Calculated properties

1. Ge1 Si5 (#2), Sb$_{Ge}$ center, site fraction 1/4: PBEsol lattice constant a 3.896 Å, unit-cell parameter b 6.752 Å, c-axis lattice parameter 10.25 Å, mean dopant–neighbour distance over the 4 closest atoms 2.575 Å, relative change in volume per atom 1.364 %
2. hcp Al (#194): rSCAN N(E) within ~0.2 eV of E$_F$ 0.403 states/eV per atom
3. intermetallic W$_2$Ag (#69), (001) face, slab thickness = 13.9 Å: LDA surface energy γ 4.1 J/m^2
4. intermetallic PtNi$_3$ (#166), Pd$_{Ni}$ center (site 1 of 3), 16.7% Pd doping: PBEsol N(E) within ~0.4 eV of E$_F$ 1.450 states/eV per atom, spin polarization near E$_F$ -60.30 %, total spin moment m$_s$ of the cell 4.395 μ_B, largest local spin magnetic moment μ$_{spin}$ 0.803 μ_B
5. cadmium manganese telluride (CdMn$_3$Te$_4$) (#164): RPBE (remark: not the ground state) calculated band gap E$_g$ 0.0 eV
6. Ni6Ge2P (P-62m), (10-10) surface, 10.6 Å film: PBEsol surface energy γ 1.9 J/m^2
7. orthorhombic MgGeN$_2$, (010) face, slab thickness = 10.0 Å: PBE0@PBE VBM depth below vacuum 6.8 eV
8. yttrium fluoride (YF$_3$) (#221): SevenNet-l3i5 (machine-learned potential) atomic volume 21 Å³/atom [observed: YF3 (Pnma): volume 11.95 Å³/atom (diffraction)]
9. InSe (R3m), sheet, 3 layers: PBE+D3(BJ) calculated band gap E$_g$ 0.8 eV [observed: InSe (rhombohedral gamma, R3m): band gap 1.34 eV (few layers, 12 nm, photoluminescence)]
10. intermetallic Ir$_2$Co (#71), (100) face, slab thickness = 4.0 Å: PBEsol (remark: doubtful) net magnetization 0.7 μB/atom
11. rhenium boride (Re$_2$B) (#140), (101) face, slab thickness = 7.0 Å: LDA N(E) within ~0.2 eV of E$_F$ 0.614 states/eV per atom
12. Sc2InAl2N5 (R3m), Zn substituting for Al (site 2 of 2), 1 in 8: LDA substitution energy 3.9 eV
13. BiSb3Se2Te4 (P1), neutral Sb vacancy (site 2 of 3), 30-atom cell: PBE+D3 calculated maximum bandgap in the neighbourhood of the Fermi energy 0.319 eV, calculated gap between the highest occupied and lowest unoccupied levels 0.000 eV
14. AlN (F-43m): PET-OMAD-S (machine-learned potential) enthalpy of formation -1.5 eV/atom [observed: AlN (P63mc): formation enthalpy -76.1 kcal/mol (298 K, dissociation pressure)]
15. tantalum oxide (Ta$_2$O$_5$) (#59), (010) face, slab thickness = 6.6 Å: PBE VBM depth below vacuum 5.6 eV
16. Y2ScInN4 (R3m), neutral In interstitial, 32-atom cell, from the pure elements: LDA (remark: doubtful: it includes the strain energy of another functional's geometry) ΔE$_f$ 7.8 eV
17. yttrium scandium aluminum oxide (Y$_2$ScAlO$_6$) (#146), neutral Sc$_{Y}$ center (site 2 of 2), 40-atom simulation cell: HSE06 calculated maximum bandgap in the neighbourhood of the Fermi energy 6.215 eV, calculated gap between the highest occupied and lowest unoccupied levels 6.215 eV
18. aluminum arsenide (AlAs), (110) thin film, around 14 angstroms thick, outermost arsenic swapped out for phosphorus: r²SCAN VBM depth below vacuum 5.6 eV
19. scandium indium nitride (Sc$_4$InN$_5$) (#139), (110) face, slab thickness = 6.8 Å: r2SCAN+D3(BJ)-ATM VBM depth below vacuum 3.9 eV
20. ZrSn3S8 (C2/m), sheet, 2 layers: r2SCAN+D3(BJ) VBM depth below vacuum 6.9 eV
21. Ge1 O8 Ti3 (#10), neutral V$_{Ti}$ center (site 1 of 2), 48-atom cell, chemical potentials of the pure elements: PBE ΔE$_f$ 14.2 eV
22. Ge1 O3 Pb1 (#161), neutral Ge$_{Pb}$ center, 30-atom simulation cell: PBE calculated gap between the highest occupied and lowest unoccupied levels 0.000 eV
23. Cs2 F1 I1 (#127), (100) face, slab thickness = 17.4 Å: WC electron affinity 0.7 eV
24. CoNiSi4 (R-3m), (11-20) surface, 3.7 Å film: PBE N(E) within ~0.2 eV of E$_F$ 0.487 states/eV per atom